DFT results

| Compound | Symmetry | Case | Theory | Calculated electronic band gap [eV] | experiment |
|---|---|---|---|---|---|
| Sr3Ge2B6O16 | P-1 | - | hybrid DFT (HSE06) | 6.62 | - |
| NaLaSe₂ | R3̄m, No. 166 | - | hybrid DFT (HSE06) | 2.80 | - |
| Hf₁₂Sn₃IrO₃₂ | C2, No. 5 | - | hybrid DFT (HSE06) | 1.99 | - |
| SnGe2O6 | C2 | - | hybrid DFT (HSE06) | 4.54 | - |
| Zn₁₆O₁₅S | Cm, No. 8 | - | B3LYP | 2.67 | - |
| Ta₂PdS₆ | C2/m, No. 12 | - | rev-vdW-DF2 | 0.00 | Ta2PdS6 (C2/m): band gap = 0.82 eV (nanostructure, 3 layers) |
| Cu2In2Te3S | C2 | - | DFT (r2SCAN) | 0.40 | - |
| TlPSe₂S | Immm, No. 71 | - | hybrid DFT (HSE06) | 2.15 | - |
| Sr₃Zr₄Sn(AsO₄)₈ | C2, No. 5 | spin-paired calculation | r²SCANh | 4.56 | - |
| AgCu₇Ge₈O₈N₈ | Cm, No. 8 | - | r²SCANh | 2.02 | - |
| Ba₇PbTa₃₂O₈₈ | P312, No. 149 | - | hybrid DFT (HSE06) | 4.30 | - |
| Pb₂MgTeO₆ | Fm3̄m, No. 225 | - | hybrid DFT (HSE06) | 4.14 | - |
| Ca2V2O7 | P-1 | - | DD-RSH-CAM | 6.35 | band gap = 2.67 eV (powder, UV-visible absorption edge) |
| Sr₂₄W₇PO₄₈ | P1̄, No. 2 | - | r²SCANh | 1.01 | - |
| Ga₈Ta₇MoF₄₈ | P1, No. 1 | - | hybrid DFT (HSE06) | 2.31 | - |
| Sr2MgUO6 | P21/c | - | hybrid DFT (HSE06) | 4.04 | - |